Benchmark for B2 ErAu

Volume
- calculated, DFT-LDA: 20.89 Å³/atom
- calculated, r2SCAN meta-GGA: 22.13 Å³/atom
- calculated, vdW-DF3-opt2: 21.98 Å³/atom
- calculated, rev-vdW-DF2: 22.09 Å³/atom
- calculated, PBE+D3: 21.86 Å³/atom
- calculated, RPBE: 23.42 Å³/atom
- calculated, MACE-MPA-0 (a learned potential that was trained on PBE), at its own relaxed structure and not DFT's: 22.76 Å³/atom
- calculated, DFT (PBEsol): 21.61 Å³/atom
- calculated, revPBE: 23.22 Å³/atom
- calculated, PBE0: 22.43 Å³/atom
- calculated, OFR2: 21.65 Å³/atom
- calculated, HSE06 hybrid DFT: 22.45 Å³/atom
- calculated, DFT (PBE): 22.7 Å³/atom
- calculated, optB86b-vdW: 22.01 Å³/atom
- measured: 22.08 Å³/atom (diffraction)
- measured: 21.94 Å³/atom (diffraction)

Lattice constant a
- calculated, SCAN: 3.501 Å
- calculated, DFT (PBE): 3.567 Å
- calculated, r2SCANh: 3.534 Å
- calculated, DFT (PBEsol): 3.509 Å
- calculated, DFT-LDA: 3.47 Å
- calculated, AM05: 3.511 Å
- calculated, OFR2: 3.512 Å
- calculated, RPBE: 3.605 Å
- calculated, HSE06+D3: 3.488 Å
- calculated, PBE0: 3.553 Å
- calculated, r2SCAN meta-GGA: 3.536 Å
- calculated, HSE06 hybrid DFT: 3.554 Å
- calculated, vdW-DF2: 3.66 Å
- calculated, rVV10: 3.59 Å
- measured: 3.527 Å (diffraction)
- measured: 3.535 Å (CsCl type, 298 K)